Calculated properties

Q: What does PBEsol give for Mg3GeZn2O6 (P3m1)?
A: The formation energy is -1.91 eV/atom.

Task: estimate the r2SCAN result for PbFCl-type SrFBr (uniaxial strain ε = -3% along [110]).
Answer: mean electron effective mass 0.53 m_e

Q: What does r2SCAN give for the lead iron bismuth oxide Pb2FeBiO6 (Fm-3m) (pressure: 5 GPa) (remark: not the ground state)?
A: The density of states within about 0.2 eV of the Fermi level is 0.146 states/eV per atom, the spin polarisation near the Fermi level is 31.14 % and the largest spin moment on one atom is 2.931 μB.

Q: What does rev-vdW-DF2 give for PdN6H12O4 (C2/m) (+3.6% biaxial strain in the (001) plane) (remark: doubtful: the gap is so narrow that the bands may be crossed or inverted)?
A: The calculated smallest direct gap is 0.077 eV.

Q: What does PBE give for B11 TiCu (pressure: 8 GPa) (remark: without LO-TO splitting)?
A: The highest zone-center phonon frequency is 322 cm-1.

Q: What does SevenNet-l3i5 (machine-learned potential) give for the gallium aluminum indium sulfide Ga2AlInS6 (Cm) (remark: without LO-TO splitting)?
A: The highest zone-center phonon frequency is 462 cm-1.

In the lab, Fe (γ (fcc)) shows an ordered moment of 0.7 μB (for Fe, precipitates in fcc copper, 1.5-4.6 K, neutron diffraction).
Q: What does PBE give for Fe (I4/mmm)?
A: The density of states within about 0.4 eV of the Fermi level is 1.289 states/eV per atom and the largest spin moment on one atom is 1.632 μB.

Task: estimate the MACE-MPA-0 (machine-learned potential) result for the tantalum niobium molybdenum phosphide TaNbMo2P4 (Amm2) ((001) biaxial strain, ε∥ = +3%, ε⊥ = 0).
Answer: energy relative to the unstrained cell 38.95 meV/atom and mean in-plane stress, positive in tension 12.74 GPa

In experiments on NiO (Fm-3m), the shear modulus is 84 GPa (298 K, fully dense), the Young's modulus is 220 GPa (298 K, fully dense), the C11 is 271 GPa (298 K, ultrasonic), the C12 is 125 GPa, the C44 is 105 GPa (NaCl-type, 296 K) and the Poisson's ratio is 0.28 (single crystal, 298 K).
Task: estimate the MACE-MPA-0 (machine-learned potential) result for NiO (Fm-3m).
Answer: shear modulus (Hill average) 116.8 GPa, Young's modulus (Hill average) 293.0 GPa, elastic constant C11 354.6 GPa, elastic constant C12 121.3 GPa, elastic constant C44 116.8 GPa and Poisson's ratio (Hill average) 0.255

Task: estimate the r2SCAN+rVV10 result for ReSTe (R3m).
Answer: density of states within about 0.2 eV of the Fermi level 0.750 states/eV per atom and mean Fermi velocity 3.117 10⁵ m/s

Q: What does PET-MAD-S 1.6 (machine-learned potential) give for ordered TlBr0.5I0.5 (P4/mmm)?
A: The lowest optical phonon at the zone centre (negative if imaginary) is 16.15 cm⁻¹.

Task: estimate the PBE+D4 result for NaAg2PS4 (P-42c).
Answer: formation energy -0.49 eV/atom

Q: What does PET-MAD-S 1.6 (machine-learned potential) give for Na6CTe (P-6m2) (remark: without LO-TO splitting)?
A: The highest zone-center phonon frequency is 342 cm-1.

Task: estimate the PBE result for the copper oxide CuO (P42/mmc) (uniaxial strain ε = +2% along [110]).
Answer: mean transverse strain -0.906 %

Experimentally, Ag (P63/mmc) has a volume of 17.81 Å³/atom (diffraction).
Task: estimate the LDA result for hcp Ag.
Answer: volume 16.1 Å³/atom

Q: What does LDA give for SnWTe4 (P-6m2)?
A: The density of states within about 0.2 eV of the Fermi level is 0.384 states/eV per atom.

Measurements on MgSiO3 (P21/c) find a formation enthalpy of -1545 kJ/mol (298.15 K, critically selected from calorimetric and equilibrium data).
Task: estimate the MACE-MPA-0 (machine-learned potential) result for low clinoenstatite MgSiO3.
Answer: formation energy -2.97 eV/atom

Task: estimate the PBEsol result for the scandium manganese antimonide ScMn2Sb2 (P-3m1) ((0001) in-plane biaxial strain of +1.2%).
Answer: lattice constant a 4.311 Å, lattice constant c 6.617 Å, density 6.210 g/cm³, mean distance to the nearest neighbour 2.661 Å, shortest distance from Sc to its first shell of neighbours 2.952 Å and longest distance from Sc to its first shell of neighbours 2.952 Å

Experiment gives CdCr2Se4 (spinel, Fd-3m) a saturation moment per atom of 0.849 μB (single crystal, 4.2 K, flux grown).
Task: estimate the RPBE result for spinel CdCr2Se4 (Fd-3m) (uniaxial strain ε = +2% along [111]).
Answer: net magnetic moment 0.86 μB/atom

Task: estimate the SevenNet-l3i5 (machine-learned potential) result for the iron antimonide Fe3Sb (Pm-3m).
Answer: bulk modulus 133 GPa

Q: What does SCAN give for SnVSe4 (Pc)?
A: The net magnetic moment is 0.20 μB/atom.

Q: What does PBEsol give for RuFe2Pd (P4/mmm) (remark: not the ground state)?
A: The volume is 13.0 Å³/atom.

Q: What does PBEsol give for hexagonal close-packed La (uniaxial strain ε = -1.2% along [11-20]) (remark: without LO-TO splitting)?
A: The highest zone-center phonon frequency is 79 cm-1.

Experiment gives unstrained CuI (F-43m) a band gap of 2.9 eV (298 K, direct).
Task: estimate the PBE0 result for gamma-CuI (F-43m) (-1.5% biaxial strain in the (111) plane).
Answer: calculated band gap 2.92 eV